Hf$_2$Si$_2$Ta(100) surface in P4/mbm, thickness t = 6.8 Å by r²SCAN+rVV10 => work function 4.01 eV
D022 Al$_3$Ti, Ta dopant on a Ti site (Ta$_{\mathrm{Ti}}$), 1 of 9 replaced by GGA-PBEsol => lattice constant a 3.814 Å, lattice constant c 8.565 Å, mean distance from the doped site to its 12 nearest neighbours 2.820 Å, change in volume per atom 0.012 %
Fe$_4$Rh$_5$Zn(101) surface in P4/mmm, thickness t = 11.6 Å by HSE => density of states within about 0.2 eV of the Fermi level 0.173 states/eV per atom, spin polarisation near the Fermi level 7.81 %, largest spin moment on one atom 3.701 μB
Cs$_2$PdS$_2$(010) surface in Immm, thickness t = 11.0 Å by r²SCAN+SOC => theoretical smallest direct gap 0.859 eV
Cd$_2$S$_2$TeZn in P3m1, neutral Te antisite on the Cd site (Te$_{\mathrm{Cd}}$) (site 1 of 4), 36-atom simulation cell, with respect to the elemental phases by MACE-MPA-0+D3(BJ) (machine-learned potential) => formation energy 2.37 eV
HgK$_2$Te$_2$(010) surface in C2/m, thickness t = 7.0 Å by HSE => surface energy 0.10 J/m²
FrRbO4 in C2/m, (010) surface, 4.3 Å film by HSEsol (remark: doubtful: it includes the strain energy of another functional's geometry) => surface energy 0.18 J/m²
CrMn$_2$Ni(110) surface in P4/mmm, thickness t = 8.2 Å by GGA-PBEsol (remark: doubtful) => surface energy 2.39 J/m²
CoRhNi2Cu3 in P21/m by r²SCAN => net magnetic moment 0.58 μB per atom
Ba$_2$N$_3$Nb in C2/c, neutral missing N atom (v$_{\mathrm{N}}$) (site 4 of 4), 24-atom simulation cell, with respect to the elemental phases by GGA-PBEsol => formation energy 3.30 eV
CNiO$_3$ in R$\bar{3}$c, neutral O self-interstitial (O$_{\mathrm{i}}$), supercell size: 40 atoms by HSE (remark: not the ground state) => theoretical widest gap near the Fermi level 4.332 eV, theoretical gap between filled and empty levels 4.332 eV, net spin moment of the cell 16 μB, largest spin moment on one atom 1.758 μB
BCl$_2$O$_3$RbZn$_2$ in R32, Hg dopant on a B site (Hg$_{\mathrm{B}}$), 1 of 4 replaced by TM => net spin moment of the cell 1 μB, largest spin moment on one atom 0.424 μB
Pt$_5$S$_3$Se$_5$Te$_2$ in P3m1, As dopant on a S site (As$_{\mathrm{S}}$) (site 3 of 3), 1 of 9 replaced by SOGGA (remark: doubtful: it includes the strain energy of another functional's geometry) => substitution energy 0.04 eV
B$_4$DyW in Pbam by GGA-PBEsol => formation energy -0.64 eV per atom
Br$_2$Cl$_4$NbRb$_2$ in I4/mmm by GGA-PBEsol => formation energy -1.60 eV per atom
ordered PbSe$_{0.5}$Te$_{0.5}$ in Imma by SCAN0 => theoretical widest gap near the Fermi level 1.299 eV, theoretical gap between filled and empty levels 1.299 eV [expt.: PbSe0.5Te0.5 (alloy, Fm-3m): band gap = 0.3 eV (300 K, optical gap)]